First-principles data

Crystal, Space group, Case, Functional, Remark, Calculated band gap [eV], measured
Rb2TeO2F4, "I4/m, no. 87", -, HSE06, -, 5.4, -
PtFe4Ni3, "C2, no. 5", +3% uniaxial strain along [100], HSE06, -, 0.0, -
Ni2AuCuSn4, P-31m, -, HSE06, -, 0.0, -
In6WO12, R-3, +0.8% biaxial strain in the (10-10) plane, DD-RSH-CAM, -, 4.3, -
C5FeO5, C2/c, at 8 GPa, rVV10, -, 3.1, -
C2H12Ga2N2, "P21/c, no. 14", at 1 GPa, HSE12s, -, 6.0, -
Cr5B3, "I4/mcm, no. 140", -0.75% biaxial strain in the (001) plane, optB86b-vdW, -, 0.0, "unstrained Cr5B3 (I4/mcm): band gap = 0 eV (metallic, no gap)"
WAu5, "P-62m, no. 189", +2.4% biaxial strain in the (0001) plane, HSE06, -, 0.0, -
Cr2TiTe2Se2, "Cm, no. 8", -0.5% uniaxial strain along [100], GGA-PBEsol, -, 0.0, -
HgAl4P4Te, "R3m, no. 160", -, MS0, -, 0.2, -
AgGaTe2, "I-42d, no. 122", -, WC, -, 0.2, "band gap = 1.32 eV (chalcopyrite, 298 K, direct)"
In5GaP2As4, P4mm, at 1.5 GPa, HSE06, -, 0.0, -
Co4Pt4Ni, "I4/mmm, no. 139", -, HSE12s, -, 0.0, -
spinel Ni3Se4, -, -, HSE12s, -, 0.0, "Ni3Se4 (C2/m): band gap = 0 eV (metallic, no gap)"
TiRuAl5, "P4/mmm, no. 123", -1% biaxial strain in the (001) plane, GGA-PBEsol, -, 0.0, -
Mn3Si, "P63/mmc, no. 194", on the lattice of Mn3Ge, HISS, -, 0.0, "unstrained Mn3Si (Fm-3m): band gap = 0 eV (metallic, no gap)"
ZrTiZnGa, I-4m2, "-3.6% biaxial strain in the (001) plane, other dimensions held", r²SCAN, -, 0.0, -
BaY2FeO6, R-3, -, rSCAN, -, 0.0, -
Ru2CoNi2Al3, "R3m, no. 160", -, HSE06, -, 0.0, -
C6H4BrNO2, "P-1, no. 2", at 1.5 GPa, M08-HX, -, 6.6, -
Pd3PtTe6, "R3m, no. 160", -, HSE06, -, 0.0, -
Au4Cu4Ge, "I4/mmm, no. 139", -, LDA, -, 0.0, -
CaSiP2O8, "C2/c, no. 15", -, HSE06, -, 7.8, -
Sn6Ge5C, "P3m1, no. 156", -, r²SCAN, -, 0.0, -
C4H8N10O8, "P-1, no. 2", at 2 GPa, HSE06+D3(BJ), doubtful: the cell isn't fully relaxed, 3.8, -
CoPtNi4Si6, "Pmm2, no. 25", -, GGA-PBEsol, -, 0.0, -
Pt3S2Te2Se2, -, "nanosheet, -1% biaxial strain in its plane", optB86b-vdW, -, 0.6, -
Sc2LiCu2, "I4/mmm, no. 139", on the lattice of Sc2PtCu2, r²SCAN+rVV10, -, 0.0, -
MoCr3Al2C2, "P3m1, no. 156", +1% biaxial strain in the (10-10) plane, HSEsol, -, 0.0, -
LaLuO3, P3m1, "+1.6% biaxial strain in the (11-20) plane, other dimensions held", PBEsol+D3(BJ), -, 4.0, "LaLuO3 (Pnma): optical gap = 5.6 eV (at an unstated temperature, on a single crystal)"
AuInGeSe2S2, "C2, no. 5", +1.6% uniaxial strain along [100], PBEsol0, -, 2.3, -
Mo4CoGaS8, "F-43m, no. 216", -, HSE06, -, 0.0, -